At the PBE level, matlockite (PbFCl) (P4/nmm) (under an applied pressure of 4 GPa) shows a m<sub>e</sub>* of 0.40 m0.

At the PET-OMat-S+D3(BJ) (machine-learned potential) level, monoclinic TaNb<sub>2</sub>VO<sub>10</sub> (Pm) shows an average volume per atom of 13.8 Å³/atom.

At the PET-OMat-S (machine-learned potential) level, orthorhombic SrCoOS (Pmmm) (under an applied pressure of 4 GPa) (remark: doubtful: it relaxed to a cell whose proportions differ from the given one's by over 8%) shows an average volume per atom of 17.8 Å³/atom.

At the r²SCAN level, ScAlN2 (Cm) shows an average volume per atom of 12.2 Å³/atom.

At the PBE level, tetragonal Rb<sub>2</sub>PbSnBr<sub>6</sub> (P4/mmm) shows a m<sub>e</sub>* of 0.18 m0.

At the MACE-MPA-0 (machine-learned potential) level, CsCl-type ruthenium aluminide (biaxial ε<sub>∥</sub> = +1.2%, (001) plane) shows an average volume per atom of 13.9 Å³/atom. As measured, unstrained RuAl (Pm-3m) has a volume of 13.39 Å³/atom (diffraction).

According to PBEsol, cubic rubidium sulfide (under an applied pressure of 2 GPa) has a cell length a of 7.447 Å, a crystal density of 3.265 g/cm3, an average nearest-neighbor distance of 3.225 Å, a d<sub>min</sub>(S–first shell) of 3.225 Å, a longest S–neighbour distance in the first coordination sphere of 3.225 Å and a volume change of -8.787 %. Measurements on Rb2S (Fm-3m) at ambient pressure find a = 7.65 Å and a density of 2.91 g/cm³ (293 K).

At the PBE level, cubic Mg<sub>2</sub>Bi (Fm-3m) shows an average volume per atom of 30.3 Å³/atom.

According to PBE, tetragonal tungsten diarsenide (I4/mmm) has an enthalpy of formation of 0.22 eV atom⁻¹.

According to PBE, CeO2 (P42/mnm) (remark: doubtful: it includes the strain energy of another functional's geometry) has a total energy with respect to the anatase phase of -4.92 meV per atom.

At the vdW-DF2 level, Si3GeO8 (C2/m) shows an enthalpy of formation of -2.28 eV atom⁻¹.

According to WC, tetragonal ordered Hf<sub>0.5</sub>Zr<sub>0.5</sub>N (P4/mmm) (biaxial ε<sub>∥</sub> = -2%, (001) plane) has an electronic DOS in a window of about ±0.2 eV centered on the Fermi energy of 0.298 states/eV per atom and a mean Fermi velocity ⟨v<sub>F</sub>⟩ of 10.28 10⁵ m/s.

According to LDA, Ta3WMo4N4 (P4mm) (+1.5% biaxial strain in the (001) plane, other dimensions held) has an electronic DOS in a window of about ±0.4 eV centered on the Fermi energy of 0.316 states/eV per atom.

At the PBE+D3(BJ) level, trigonal Mo<sub>4</sub>S<sub>4</sub>SeTe<sub>3</sub> (P3m1) (+3% shear deformation between [11-20] and [1-100]) shows an average nearest-neighbor distance of 2.510 Å, a d<sub>min</sub>(Se–first shell) of 2.525 Å and a longest Se–neighbour distance in the first coordination sphere of 2.548 Å.

According to PBE, cubic titanium dioxide (Fm-3m) (remark: doubtful: the pseudopotential, basis or grid may have caused an error) has a m<sub>e</sub>* of 0.81 m0. Experiment gives TiO2 (anatase, I41/amd) an electron mass of 1 m_e (single crystal).

According to PBE, tetragonal Mg<sub>2</sub>SnSiN<sub>4</sub> (I-4) (uniaxial [001] strain of -0.8%) has a static dielectric constant of 9.7.

According to r²SCAN, CaIrO3 (Cmcm) (remark: doubtful: it includes the strain energy of another functional's geometry) has an enthalpy of formation of -1.90 eV atom⁻¹.

According to LDA, ZrTiO4 (I-4m2) (+2% biaxial strain in the (001) plane, other dimensions held) has an average nearest-neighbor distance of 1.987 Å, a d<sub>min</sub>(Ti–first shell) of 1.957 Å and a longest Ti–neighbour distance in the first coordination sphere of 2.002 Å.

At the PBEsol level, tetragonal Fe<sub>2</sub>CoMn (P4/mmm) (remark: doubtful) shows an electronic DOS in a window of about ±0.2 eV centered on the Fermi energy of 1.348 states/eV per atom, a mean Fermi velocity ⟨v<sub>F</sub>⟩ of 3.023 10⁵ m/s, a degree of spin polarisation around E<sub>F</sub> of -3.15 % and a largest single-site spin moment (m<sub>max</sub>) of 1.519 μB.

At the rigid-ion Morse (force field) level, NiO (P42/mmc) (-2% uniaxial strain along [100]) shows an average volume per atom of 11.6 Å³/atom. In experiments on unstrained NiO (Fm-3m), the volume is 9.08 Å³/atom (diffraction).

At the PBEsol level, rutile HfO2 (P42/mnm) (+1.6% biaxial strain in the (001) plane) shows a lowest optical phonon frequency at Γ (imaginary shown as negative) of 97.24 cm-1, a mean electronic dielectric constant ε<sub>∞</sub> of 4.703, a zero-frequency electronic refractive index (directional average) of 2.169 and a Δn (n<sub>e</sub> − n<sub>o</sub>) of 0.132. When unstrained HfO2 (phase not stated) is measured, the electronic permittivity is 4 (refractive index squared) and the refractive index is 1.95 (infrared).

According to PBE, Sr2TiRuO6 (P4/mbm) (+1% biaxial strain in the (001) plane) has a lattice strain Δd/d<sub>0</sub> of the (001) planes of -0.661 %.

According to PBE, trigonal TaSiC<sub>2</sub> (P3m1) (remark: doubtful: it includes the strain energy of another functional's geometry) has an enthalpy of formation of 0.01 eV atom⁻¹.

According to PET-OMAD-S (machine-learned potential), a sheet of In3GaSe3S (+0.75% biaxial strain in its plane) has a lowest optical phonon frequency at Γ (imaginary shown as negative) of 37.83 cm-1.

According to PBE+U, PbVGe2O7 (Ama2) has a cell length a of 7.437 Å, a unit-cell parameter b of 15.72 Å and a unit-cell edge length c of 5.519 Å.

According to HSEsol, orthorhombic barium titanate has a calculated E<sub>g</sub>^dir of 4.353 eV. In experiments on BaTiO3 (tetragonal, P4mm), the smallest direct gap is 3.05 eV (single crystal, 298 K, from k^2 extrapolation, optical absorption edge).

At the MACE-MPA-0 (machine-learned potential) level, rock-salt YP (Fm-3m) shows an average volume per atom of 22.8 Å³/atom. As measured, it has a volume of 22.57 Å³/atom (diffraction).

According to r²SCAN, NbRh (P4/mmm) has an average volume per atom of 15.6 Å³/atom. Experiment gives it a volume of 15.38 Å³/atom (diffraction).

At the PET-OMat-S (machine-learned potential) level, monoclinic Ta<sub>5</sub>CrC<sub>6</sub> (C2/m) shows a lowest optical phonon frequency at Γ (imaginary shown as negative) of -84.02 cm-1.

According to SevenNet-0 (machine-learned potential), trigonal W<sub>3</sub>TaFe<sub>8</sub> (P3m1) has an incompressibility of 242 GPa.

At the PBEsol level, orthorhombic aluminum tantalate (Cmc2<sub>1</sub>) (remark: doubtful: it includes the strain energy of another functional's geometry) shows an enthalpy of formation of -2.84 eV atom⁻¹.

At the optB86b-vdW level, 1T-niobium ditelluride (P-3m1) shows an average volume per atom of 26.4 Å³/atom. Measurements on NbTe2 (C2/m) find a volume of 26.20 Å³/atom (diffraction).